- Be1 Se2 [No. 205]: DFT-r2SCAN (remark: doubtful) static dielectric constant 29.2
- Bi2 O2 S1 [No. 15]: DFT-r2SCAN static dielectric constant 100.3
- HfPSe [Immm]: HISS computed band gap 0.00 eV
- P1 Sc2 Sn1 [No. 166]: HISS computed band gap 0.00 eV
- rock-salt CdS [No. 225]: PBEsol+D3 volume 19.4 Å³/atom; vs observed: CdS (F-43m): volume 24.81 Å³/atom (diffraction)
- ordered MgAuAl₀.₇₅Ga₀.₂₅ [No. 215]: DFT-PBEsol bulk modulus 82 GPa
- Ca3MgCu2 [P4/mmm], +1% biaxial strain in the (100) plane: BEEF-vdW volume 26.5 Å³/atom
- Ag2Au [I4/mmm], +3% biaxial strain in the (001) plane: DFT-HSE06 computed band gap 0.00 eV
- RaSrBiAsO6 [R3]: DFT-PBEsol elastic constant C44 25.21 GPa
- K2TeBr4I2 [I4/m], +3% biaxial strain in the (001) plane, other dimensions held: rSCAN computed smallest direct gap 2.394 eV
- Cu2 Sr1 Te2 [No. 139]: DFT-PBEsol (remark: without LO-TO splitting) highest zone-center phonon frequency 146 cm-1
- Ag2 Si1 Te3 [No. 36]: AM05 hole mass (harmonic mean over directions) 0.500 m_e
- ordered Ta₁.₅Nb₀.₅WAg [No. 25]: DFT-PBEsol phonon-limited resistivity at 300 K 33.4 μΩ cm
- Al1 Mg1 Rh1 Ti1 [No. 216]: LDA (VWN) mean electron effective mass 1.28 m_e
- Sc2InYN4 [R-3m]: DFT-PBEsol lowest optical phonon at the zone centre (negative if imaginary) 95.74 cm⁻¹, mean electronic relative permittivity 10.24, mean linear thermal expansion coefficient at 300 K 8.898 10⁻⁶/K, thermal expansion coefficient across the c axis at 300 K 8.993 10⁻⁶/K, thermal expansion coefficient along the c axis at 300 K 8.709 10⁻⁶/K, mean Grüneisen parameter at 300 K 1.887
- Nb2 Ru1 [No. 164]: DFT-PBEsol lowest optical phonon at the zone centre (negative if imaginary) 167.8 cm⁻¹